Simulation summary

Pb2CaO2Br2 (C2/m); r2SCAN; energy of formation -1.79 eV per atom
LiRu16Zn2Al (C2/m); r2SCAN; energy of formation -0.04 eV per atom
Zr3MgLi4N6 (P3); r2SCAN; energy of formation -1.31 eV per atom
CdOsHf2 (P4/nmm); r2SCAN; energy of formation -0.34 eV per atom
AlCsAs2Se4S (P1); r2SCAN; energy of formation -0.70 eV per atom
ScKO2 (R-3m); r2SCAN+rVV10; energy of formation -3.09 eV per atom
AgPaO3 (Pnma); r2SCAN; energy of formation -2.72 eV per atom
Al5GaZn4S12 (P3m1); HSE06; energy of formation -0.95 eV per atom
Hf3SnO8 (P2); r2SCAN; energy of formation -3.29 eV per atom
Nb2TiO3 (P4/mmm); r2SCAN; energy of formation -2.41 eV per atom
Zn4Be7Cu (R3m); r2SCAN; energy of formation 0.02 eV per atom
H2BPO5 (P1); r2SCAN+D4; energy of formation -2.01 eV per atom
Ti2BN (Pmma); r2SCAN; energy of formation -1.43 eV per atom
L12 yttrium trialuminide (Pm-3m); LDA; energy of formation -0.47 eV per atom [experimental value: YAl3 (P63/mmc): formation enthalpy -186 kJ/mol (give or take 0.019, at 298 K, by high-temperature Calvet calorimetry)]
Ga3Cd10O16 (R-3m); r2SCAN; energy of formation -1.30 eV per atom
TiAlO3 (Cc); r2SCAN+U; energy of formation -3.22 eV per atom
Ta2MgYN5 (Cmcm); HSE06; energy of formation -1.33 eV per atom
zinc blende indium nitride; r2SCAN; energy of formation -0.09 eV per atom [experimental value: InN (P63mc): formation enthalpy -4.8 kcal/mol (298 K)]
Pd9TaTi6 (P4/mmm); r2SCAN; energy of formation -0.56 eV per atom
Sc2AuAgO4 (P2/c); r2SCAN+rVV10; energy of formation -2.51 eV per atom
InZrMgB3 (R-3m); r2SCAN; energy of formation -0.56 eV per atom
Al2Zn3Ba (Cmcm); r2SCAN; energy of formation -0.25 eV per atom
Nb16Ba5O25 (I4/mmm); r2SCAN; energy of formation -2.66 eV per atom
ZrSb2 (Pnma); r2SCAN; energy of formation -0.63 eV per atom
WZn3O6 (R3); r2SCAN+rVV10; energy of formation -1.93 eV per atom
Nb2Si (P6_222); PBEsol; energy of formation -0.62 eV per atom
α-PbO2-type manganese(II) fluoride; r2SCANh; energy of formation -3.03 eV per atom [experimental value: MnF2 (P42/mnm): formation enthalpy -2.73 eV/atom (single crystal, 298 K)]
PbZrO3 (lead zirconate) (P2_1/c); r2SCAN; energy of formation -2.70 eV per atom
Pd6Mg2B (P6_3mc); r2SCAN; energy of formation -0.56 eV per atom
MnSb2O6 (manganese antimonate) (P4_2/mnm); HSE06; energy of formation -1.55 eV per atom
Cu16Sc6Si7 (Fm-3m); LDA; energy of formation -0.49 eV per atom
HfCaN2 (I4_1/amd); r2SCAN; energy of formation -1.72 eV per atom